Within rVV10, monoclinic Sr2CaWO6 is found to have a cell volume per atom of 14.2 Å^3/atom. Experimentally, Sr2CaWO6 (P21/c) has a volume of 13.84 Å³/atom (293 K, diffraction).
Within PBE0, chalcopyrite ZnSiP2 is found to have a compression modulus of 93 GPa. In experiments on it, the bulk modulus is 97.5 GPa (powder).
Within revPBE, siderite (FeCO3) is found to have a spin moment at the Fe site of 3.37 μB. In the lab, it shows an ordered moment of 5 μB (calcite type, for Fe, neutron diffraction).
Cs2MgGe3Se8 (P212121) (on the r2SCAN+rVV10 structure) was studied in PBE0, where its calculated minimum direct band gap equals 3.17 eV. In the lab, it shows a band gap of 2.04 eV (orthorhombic).